Simulation summary

crystal & symmetry & system & functional & remark & result & experiment \\
\hline
CaIrGa$_{3}$ & I4mm & fixed CaIrSn$_{3}$ cell & DFT-HSE06 & doubtful: a control may not isolate what it is meant to, or may not be quite as described & average DOS within approximately ±0.2 eV of the Fermi level 0.400 states/eV per atom & - \\
CrSeTe & P3m1 & - & rVV10 & - & average DOS within approximately ±0.2 eV of the Fermi level 0.553 states/eV per atom; ⟨v$_{F}$⟩ 4.245 10⁵ m/s; near-E$_{F}$ spin polarization 52.63 %; maximum local spin moment 2.609 μB & - \\
In2NAs & Pmc21 & - & r2SCAN+SOC & doubtful: it includes the strain energy of another functional's geometry & enthalpy of formation -0.11 eV atom⁻¹ & - \\
fluorite calcium difluoride & - & relaxed from the fluorite structure & B3PW91 & - & theoretical E$_{gap}$ 9.72 eV & band gap = 12.0 eV \\
Y$_{2}$AlC & R$\bar{3}$m & - & optB86b-vdW & - & average DOS within approximately ±0.2 eV of the Fermi level 0.735 states/eV per atom; ⟨v$_{F}$⟩ 2.991 10⁵ m/s & - \\
BaLaAu2Sn2 & P-3m1 & +1.5% uniaxial strain along [0001] & mTASK & - & average DOS within approximately ±0.2 eV of the Fermi level 0.651 states/eV per atom & - \\
Nb$_{2}$CN & I4$_{1}$/amd & - & DFT-PBEsol & - & cell volume per atom 10.8 Å³ per atom & - \\
La$_{3}$Ga$_{2}$ & I4/mmm & (001)-plane biaxial strain: -3% & HSEsol & doubtful: it relaxed to a cell whose proportions differ from the given one's by over 8%; without LO-TO splitting & highest-frequency Γ mode without LO–TO splitting 130 1/cm & - \\
AgCuAl$_{2}$Te$_{4}$ & I$\bar{4}$ & - & DFT-PBEsol & - & enthalpy of formation -0.29 eV atom⁻¹ & - \\
ordered MgCl$_{1.5}$Br$_{0.5}$ & Pmm2 & - & r2SCAN+D3(BJ) & - & cell volume per atom 27.0 Å³ per atom & - \\
Pd$_{3}$Zn & Pm$\bar{3}$m & - & DFT-r2SCAN & - & ρ$_{calc}$ 11.00 g/cm3; mean nearest-neighbour distance 2.738 Å; lattice parameter along the a axis 3.872 Å; mean distance between the zinc site and the 12 closest atoms 2.738 Å & - \\
PbMgSnSe$_{3}$ & Imm2 & - & HISS & - & electron effective mass m* 0.21 m_e & - \\
Ti2GaN & R-3m & - & DFT-PBEsol & - & ρ(300 K) 21.7 micro-ohm cm & - \\
Sr2Al2O5 & C2/m & - & MACE-MPA-0 (machine-learned potential) & - & G$_{Hill}$ 62.68 GPa; isotropic Young's modulus in the Voigt–Reuss–Hill (VRH) scheme 156.8 GPa; Poisson's ratio (Hill) 0.251; polycrystalline longitudinal sound velocity 6.597 km/s; transverse acoustic velocity v$_{T}$ in polycrystalline form 3.803 km/s; elastic Debye temperature θ$_{D}$ 532.4 K & - \\
Ca2Au4ZnGaIn2 & C222 & - & SOGGA & - & enthalpy of formation -0.46 eV atom⁻¹ & - \\
BaCuAs2 & R-3m & - & DFT-PBEsol & doubtful & ⟨v$_{F}$⟩ 5.018 10⁵ m/s & - \\
NaCl-type indium(II) telluride & - & - & DFT-r2SCAN & - & cell volume per atom 30.2 Å³ per atom & volume = 29.22 Å³/atom (diffraction) \\
LaNaOTe & P4/nmm & - & DFT-r2SCAN & - & ρ$_{calc}$ 5.283 g/cm3; mean nearest-neighbour distance 2.728 Å; lattice parameter along the a axis 4.320 Å; c lattice constant 10.29 Å; mean distance between the tellurium site and the 4 closest atoms 3.028 Å & - \\
Pt5Rh & P4/mmm & - & MS1 & - & average DOS within approximately ±0.2 eV of the Fermi level 1.603 states/eV per atom & - \\
Sr$_{3}$CuAg$_{2}$As$_{3}$ & R32 & P = 4 GPa & DFT-HSE06 & - & theoretical E$_{gap}$ 0.00 eV & - \\
HfZr$_{2}$ & P6/mmm & (0001)-plane biaxial strain: -1.5% & DFT-r2SCAN & - & cell volume per atom 22.1 Å³ per atom & - \\
lutetium dititanate (Lu$_{2}$Ti$_{2}$O$_{7}$) & C2/m & +3% [001] uniaxial strain, lateral dimensions fixed & HSE06+BSE & doubtful & exciton binding energy (lowest direct state) 1.126 eV; first bright exciton energy E$_{X}$ 4.433 eV; n$_{BSE}$(589 nm) 2.082 & - \\
ordered Ga$_{0.5}$Al$_{0.5}$P & C2/m & P = 2 GPa & r2SCAN+D3(BJ) & doubtful & ⟨ε$_{∞}$⟩ 10.26; direction-averaged n(0) 3.204 & - \\
MgB$_{2}$C$_{2}$ & Pnnm & applied [010]–[001] shear of +1.8% & SCAN0 & - & theoretical lowest direct bandgap 3.512 eV & - \\
GaBr$_{2}$I & P$\bar{1}$ & P = 2 GPa & r2SCAN+D3(BJ) & - & cell volume per atom 30.9 Å³ per atom & - \\
YAgPb2S4 & P2/m & - & DFT-PBEsol & - & elastic Debye temperature θ$_{D}$ 235.7 K & - \\
FeMn$_{4}$ & I4/m & - & DFT-r2SCAN & not the ground state; doubtful & elastic tensor component C$_{33}$ 424.2 GPa; elastic tensor component C$_{44}$ 202.3 GPa; Poisson's ratio (Hill) 0.300; polycrystalline longitudinal sound velocity 7.531 km/s; transverse acoustic velocity v$_{T}$ in polycrystalline form 4.028 km/s; elastic Debye temperature θ$_{D}$ 614.8 K & - \\
Mg2CdZnO4 & Cm & - & DFT-r2SCAN & - & cell volume per atom 12.8 Å³ per atom & - \\
Bi$_{2}$As$_{3}$P$_{3}$S$_{12}$ & Pm & - & rVV10 & doubtful: the cell and its end members may not have kept one structure & mixing enthalpy with respect to P21/m BiAs$_{3}$S$_{6}$ and P21/m BiP$_{3}$S$_{6}$ 5.102 meV per atom & - \\
K$_{2}$Na$_{4}$BiAs & Pmm2 & - & DFT-HSE06 & - & bulk modulus 14 GPa & - \\
cubic MgTi$_{2}$O$_{4}$ & - & -1% axial strain in the [001] direction & DFT-HSE06 & without LO-TO splitting & highest-frequency Γ mode without LO–TO splitting 649 1/cm & - \\
Ba$_{5}$SrS$_{2}$Se$_{4}$ & C2/m & - & r2SCAN+D4 & - & theoretical lowest direct bandgap 2.556 eV & - \\